Simulation summary

GGA-PBE gives LaYAsTe (P21/m) a net spin moment of 0.00 Bohr magnetons per atom.

r²SCAN+rVV10 gives CsIF (R3̄m, #166) a net spin moment of 0.00 Bohr magnetons per atom.

GGA-PBE gives cubic perovskite PbVO₃ a calculated band gap of 0.00 eV.

HSE predicts that Ba₂La₂ZnW₂O₁₂ (R3̄, #148) has a calculated smallest direct band-gap energy E_g,dir of 4.75 eV. In experiments on Ba2La2ZnW2O12 (R-3), the band gap is 3.75 eV (powder, diffuse reflectance).

diffusion Monte Carlo on cohesion (with LDA's fixed nodes, against r²SCAN) predicts that alpha-beryllium hydride (Ibam, #72) has a cohesive energy correction ΔE_coh from diffusion quantum Monte Carlo of -0.11 eV atom⁻¹.

r²SCAN+U+rVV10 predicts that CrRuCl₆ (C2, #5) has a volume of 22.2 Å³/atom.

GGA-PBE gives K2VBr4 (Pbam) a maximum on-site magnetic moment of 2.54 μ_B, a μ_0M of 0.00 T and a min(E_non-FM) − E_FM of 0.0 meV per magnetic atom.

HSE predicts that Hg2HfF8 (Cc) has a heat of formation of -2.58 eV atom⁻¹.

r²SCAN+rVV10 predicts that KAg(NO3)2 (R-3) has a density ρ of 3.13 g/cm³ and a cohesive energy of 3.77 eV atom⁻¹. Experimentally, KAg(NO3)2 (monoclinic) has a density of 3.219 g/cm³.

PBEsol+DMFT at 600 K, paramagnetic gives NaLa₂Ni₂N₃ (I4/mmm, #139) (double counting: following, kelvin: 600) a gap in the paramagnetic DMFT spectral function of 0.0 eV, a DMFT mass renormalization of 1.3, a Sommerfeld parameter γ per f.u. in dynamical mean-field theory (DMFT) of 11.1 mJ/(mol K²), a DMFT long-time local moment along one axis in the paramagnetic state, maximum over sites of 0.1 μ_B and a largest equal-time local moment along one axis in DMFT of 1.03 μ_B.

r²SCAN predicts that KCr₂RuO₆ (C222₁, #20) has a volume of 14.4 Å³/atom.

HSE predicts that Hf₂Sn₃Ta₂O₁₂ (R3m, #160) has a calculated band gap of 3.30 eV.

r²SCAN gives HfTaFe₄ (F4̄3m, #216) a volume of 13.9 Å³/atom.

HSE gives Ba₃Ag₃Bi₂Sb (P3m1, #156) a net spin moment of 0.00 Bohr magnetons per atom.

r²SCAN+rVV10 gives CsTlO₂ (I4̄2d, #122) a heat of formation of -1.13 eV atom⁻¹.

DD-RSH-CAM with spin-orbit coupling predicts that Zn₂TeS (P4̄m2, #115) has a calculated band gap of 2.06 eV. In experiments on ZnS0.5Te0.5 (alloy), the band gap is 2.36 eV.

r²SCAN+rVV10 gives MgInGaTe4 (I-4) a volume of 33.9 Å³/atom.

r²SCAN+rVV10 gives KVOF₃ (Aea2, #41) a net spin moment of 0.00 Bohr magnetons per atom.

r²SCAN+U+rVV10 predicts that ScCrF5 (P-1) has a volume of 14.1 Å³/atom.

GGA-PBE predicts that AgYTe₂ (P4̄2₁m, #113) has a calculated smallest direct band-gap energy E_g,dir of 0.92 eV.

r²SCAN gives lithium metaborate (Cmc2₁, #36) a calculated smallest direct band-gap energy E_g,dir of 5.82 eV. When LiBO2 (P21/c) is measured, the optical gap is 7.56 eV (vacuum-UV transmission cutoff).

r²SCAN+U gives Rb2NiFeO4 (Pc) a density ρ of 4.33 g/cm³.

r²SCAN gives MnNiGe (P4/nmm) a heat of formation of -0.29 eV atom⁻¹.

r²SCAN gives RbBaBr3 (Pnma) a calculated smallest direct band-gap energy E_g,dir of 4.90 eV.

GGA-PBE gives CsAlGeO₄ (P31c, #159) a density ρ of 4.00 g/cm³, an E_hull (compound itself excluded from the hull) of -36 meV atom⁻¹ and a cohesive energy of 5.14 eV atom⁻¹.

PET-MAD, on a structure that it relaxed and DFT didn't gives a (0 0 1)-oriented Ti₂VRh₃As₃ surface (I4̄m2, #119) a ΔE_ads of O* (MLFF energy, MLFF-optimised geometry) of -1.10 eV, a ΔE_ads of OH (ML potential for both geometry optimisation and energy) of -1.59 eV and a ΔE_O* − ΔE_OH* (ML potential, structure optimized with the same potential) of 0.48 eV.

r²SCAN+rVV10 predicts that NiS₄ (P2/m, #10) has a net spin moment of 0.18 Bohr magnetons per atom.

r²SCAN+rVV10 gives TaNSe (P4/nmm, #129) a density ρ of 9.28 g/cm³ and a cohesive energy of 6.27 eV atom⁻¹.

r²SCAN+rVV10 gives AlCr₂SeCl₅ (Cm, #8) a heat of formation of -1.36 eV atom⁻¹.

r²SCAN predicts that Hf₆CoIn (P4mm, #99) has a heat of formation of -0.16 eV atom⁻¹.

r²SCAN predicts that CsKSr₂Cl₆ (Immm, #71) has a volume of 34.3 Å³/atom.

GGA-PBE gives Ta₂RuB₂ (P4/mbm, #127) a volume of 11.9 Å³/atom.